DFT results

At the BEEF-vdW level, tetragonal WB shows a volume per atom of 10.5 Å3/atom. Experimentally, it has a volume of 10.27 Å³/atom (diffraction).